DFT results

[PBEsol+D3(BJ)] SnS2 [P63/mmc] (remark: doubtful): N(E) within ~0.2 eV of EF = 0.170 states/eV per atom
[PET-OMAD-S (machine-learned potential)] TiRh [R-3m, No. 166]: E_form = -0.55 eV per atom [measured: TiRh (phase not stated): formation enthalpy -143 kJ/mol (calorimetry at 1400 K, high-temperature mixing calorimetry)]
[AM05] rock-salt YBi [Fm-3m]: atomic volume = 30.4 Å^3/atom
[DFT-PBE] orthorhombic ZnSiN2 [Pna21]: ρ = 4.772 g/cm^3, nearest-neighbor distance averaged over all atoms = 1.828 Å, unit-cell edge length a = 5.283 Å, lattice constant b = 6.310 Å, c = 5.073 Å, ⟨dNN⟩ (Si site, 4-fold coordination) = 1.759 Å [measured: a = 5.246, b = 6.28, c = 5.022 Å (powder XRD, on the paper's own axes)]
[DFT (r2SCAN)] LiMgPdHg [F-43m, No. 216]: atomic volume = 17.0 Å^3/atom
[r2SCAN+D3(BJ)] Sn3S2Se4 [P3m1, No. 156], uniaxial strain ε = +0.75% along [1-100]: harmonic mean of the directional hole effective masses = 0.641 m_0, strain energy Es = 0.446 meV atom⁻¹, uniaxial stress (+ tensile, − compressive) = 0.788 GPa
[r2SCAN+D3(BJ)-ATM] ZrSnHf2Si4O16 [Immm]: calculated minimum vertical band gap = 2.784 eV
[DFT-PBEsol] wurtzite indium nitride, +2.4% [0001] uniaxial strain, lateral dimensions fixed: nearest-neighbor distance averaged over all atoms = 2.168 Å, minimum distance from In to its nearest neighbors = 2.168 Å, d_max from In to its first coordination shell = 2.186 Å
[DFT-PBE] CrB-type scandium monosilicide [Cmcm, No. 63]: atomic volume = 18.1 Å^3/atom
[DFT-PBE] L12 FeNi3 [Pm-3m]: atomic volume = 11.1 Å^3/atom [measured: volume 11.14 Å³/atom (diffraction)]
[DFT (r2SCAN)] ordered Ga0.75Al0.25Sb [P3m1, No. 156]: CBM effective mass = 0.05 m_0
[DFT-PBEsol] PbTi2HfO6 [P4/mmm, No. 123]: atomic volume = 11.3 Å^3/atom
[PBE+D3(BJ)] TiPBr [P3m1, No. 156], biaxially strained by -1.5% in the (0001) plane, cell otherwise fixed: nearest-neighbor distance averaged over all atoms = 2.471 Å, minimum distance from Ti to its nearest neighbors = 2.373 Å, d_max from Ti to its first coordination shell = 2.667 Å
[DFT-PBE] La2CoFeO6 [P4/mmm]: net magnetization = 0.45 Bohr magnetons per atom
[HSE06@PBE] InB5N6 [Cm, No. 8]: calculated minimum vertical band gap = 1.885 eV
[rSCAN] ordered TiVSi1.5Ge0.5 [Pmm2, No. 25]: N(E) within ~0.2 eV of EF = 0.584 states/eV per atom